Calculated properties

| crystal | symmetry | case | expt. | theory | result |
|---|---|---|---|---|---|
| rhombohedral InGaF$_{6}$ | R$\bar{3}$ | - | - | DFT-r2SCAN | atomic volume 13.0 Å³ per atom |
| tetragonal NaBa$_{4}$Sc$_{2}$B$_{8}$O$_{18}$ICl$_{2}$ | P4$_{2}$nm | - | - | DFT-r2SCAN | atomic volume 14.6 Å³ per atom |
| cubic YSb (yttrium antimonide) | F$\bar{4}$3m | - | YSb (Fm-3m): volume 29.28 Å³/atom (diffraction) | r²SCAN+rVV10 | atomic volume 41.2 Å³ per atom |
| ScGaO3 | I-4m2 | - | - | DD-RSH-CAM with spin-orbit coupling | calculated minimum direct energy gap less the fundamental gap with the dielectric-dependent range-separated hybrid DD-RSH-CAM 0.09 eV |
| tetragonal CdBe$_{5}$Se$_{6}$ | P$\bar{4}$m2 | - | - | DFT-HSE06 | calculated E$_{gap}$ 3.23 eV |
| tetragonal CdZn$_{2}$BeTe$_{4}$ | P$\bar{4}$m2 | carriers: both | - | HSE06 with spin-orbit coupling where it matters, averaged at 300 K, over all directions | HSE06 mean hole effective mass m$_{h}$* 0.41 m_0 |
| orthorhombic Zn$_{2}$BeO$_{3}$ | Imm2 | - | - | DFT-HSE06 | net magnetic moment μ 0.00 μB/atom |
| trigonal Li$_{6}$Zn$_{5}$Mo$_{11}$N$_{22}$ | P3m1 | - | - | r²SCAN+rVV10 | spectral width of the transparent region above the lowest plasmon frequency 0.00 eV; hyperbolic window width ΔE 0.61 eV; C* value in CIELAB colour space 4; L* 65; CIE a* -2; colour coordinate b* -4 |
| YAgTe2 | P3m1 | - | - | r²SCAN+rVV10 | formation energy -1.05 eV atom⁻¹ |
| tetragonal Ti$_{4}$VN$_{5}$ | I4/m | - | - | DFT-r2SCAN | highest magnetic moment on any atom 1.43 Bohr magnetons; saturation magnetization 0.00 T; modulus of the electron spin polarization P(E$_{F}$) 0.00 %; min(E$_{non}$-FM) − E$_{FM}$ -69.3 meV per magnetic atom |
| NiWB2O7 | P1 | - | - | r²SCAN+U | atomic volume 9.3 Å³ per atom |
| monoclinic TiP$_{2}$O$_{7}$ (titanium(IV) pyrophosphate) | P2$_{1}$/c | - | - | r²SCAN+rVV10 | atomic volume 12.4 Å³ per atom |